First-principles data

[r2SCAN0] Y-124 [Cmmm]: Cu spin moment = 0.74 Bohr magnetons
[vdW-DF3-opt2] Ba2Cu3O4Cl2 [I4/mmm]: Cu spin moment = 0.42 Bohr magnetons; vs observed: ordered moment 0.61 μB (for Cu, 5 K, neutron powder diffraction)
[optB86b-vdW] triclinic CuWO4 [P-1]: Cu spin moment = 0.55 Bohr magnetons; vs observed: ordered moment 0.67 μB (triclinic cuproscheelite, for Cu)
[HSE06 hybrid DFT] CuCd(SeO3)2 [P21/c]: Cu spin moment = 0.75 Bohr magnetons